Calculated properties

1. I1 Lu1 O1 [P4/nmm]: r2SCAN E_form -2.9 eV atom⁻¹
2. Ba1 Ca4 O5 [I4/m]: r2SCAN cell volume per atom 15 Å3/atom
3. Cu6 Li2 Mg6 Ni1 Sn7 [R3]: r2SCAN cell volume per atom 19 Å3/atom
4. C2 Hf1 Te1 Zr2 [P63/mmc]: r2SCAN net magnetic moment μ 0.0 Bohr magnetons per atom
5. Co4GeP3 [P21/m], (11-2) surface: r2SCAN (remark: on (11−2), nearest to Co) activation barrier E_a for dissociative adsorption of H2(g) calculated with the r2SCAN functional 0.09 eV
6. příbramite (CuSbSe2) [Pnma]: r2SCAN+D4 E_form -0.2 eV atom⁻¹; vs measured: formation enthalpy -98.4 kJ/mol (at 298 K, by electromotive force measurements)
7. B3 Hf1 W2 [Pnma]: r2SCAN E_form -0.6 eV atom⁻¹
8. Co2NiPt4Cu2 [P-3m1]: r2SCAN ρ_calc 15.05 g cm⁻³, signed distance to the hull of all other phases (positive above) 109 meV atom⁻¹, atomisation energy per atom 5.01 eV atom⁻¹, N(E_F) 0.76 per eV per atom
9. Ba3 O5 Ti1 [I4/mcm]: PBEsol compression modulus 76 GPa
10. Mg4 S5 Zn1 [I4/m]: r2SCAN ρ_calc 3.10 g cm⁻³, signed distance to the hull of all other phases (positive above) 70 meV atom⁻¹, atomisation energy per atom 3.77 eV atom⁻¹
11. Ga1 In1 O6 Te1 [P321]: r2SCAN ρ_calc 6.64 g cm⁻³, signed distance to the hull of all other phases (positive above) -1 meV atom⁻¹, atomisation energy per atom 4.36 eV atom⁻¹
12. Ti22Ta2O49 [Pmm2]: r2SCAN+U first-step weight loss due to O2 release 0.7 %
13. Al2CS [Pm]: r2SCAN ρ_calc 2.67 g cm⁻³, signed distance to the hull of all other phases (positive above) 35 meV atom⁻¹, atomisation energy per atom 5.13 eV atom⁻¹
14. Al15 C32 Hf1 Lu17 Zr7 [Cm]: r2SCAN cell volume per atom 13 Å3/atom
15. As7 Cu4 O32 Rb1 S1 Sr7 [Pm]: r2SCAN+U net magnetic moment μ 0.0 Bohr magnetons per atom
16. Ga1 Re1 Si1 [P4/nmm]: r2SCAN E_form -0.3 eV atom⁻¹
17. N8 Sc3 Zr4 [C2/m]: r2SCAN net magnetic moment μ 0.0 Bohr magnetons per atom
18. Sr2YBiO6 [P21/c]: r2SCAN+rVV10 cell volume per atom 15 Å3/atom
19. Bi1 F3 Ga2 O3 [P31m]: r2SCAN+rVV10 E_form -2.3 eV atom⁻¹
20. Cs11 La13 N2 S17 Se6 [Pm]: HSE06 calculated smallest valence-to-conduction band separation at the same k-point 2.10 eV
21. Ag2 Ra1 S4 Si1 [I-42m]: HSE06 calculated E_g 2.1 eV
22. Ca2 Mg1 Se2 Te1 [Immm], (130) slab: r2SCAN+rVV10 VBM depth below vacuum 4.9 eV
23. Hf1 La3 Mg3 Nb1 O12 [Ia-3]: r2SCAN compression modulus 141 GPa
24. Nb1 O7 Y3 [I213]: r2SCAN net magnetic moment μ 0.0 Bohr magnetons per atom
25. AgHgCdTe3 [C2/m], (11-2) surface: r2SCAN specific surface energy 0.1 J/m^2
26. SrBeGeO4 [P63]: HSE06 calculated smallest valence-to-conduction band separation at the same k-point 5.90 eV
27. Mg1 Rh2 Sn2 [P-3m1]: r2SCAN net magnetic moment μ 0.0 Bohr magnetons per atom
28. Ni1 P6 Pt2 [Pnnm]: r2SCAN ρ_calc 7.63 g cm⁻³, atomisation energy per atom 4.66 eV atom⁻¹, N(E_F) 0.06 per eV per atom
29. O16 Sb1 Sc1 Sn7 Ti3 [P2/m]: r2SCAN ρ_calc 5.29 g cm⁻³, atomisation energy per atom 5.39 eV atom⁻¹
30. Cd2 Mg1 Se2 Te1 [Cmc21], (010) slab: r2SCAN+rVV10 specific surface energy 0.4 J/m^2
31. O5 Sn2 W1 [C2/m]: HSE06 cell volume per atom 17 Å3/atom
32. Al1 Ge2 Si3 Zr3 [Cmcm]: r2SCAN cell volume per atom 17 Å3/atom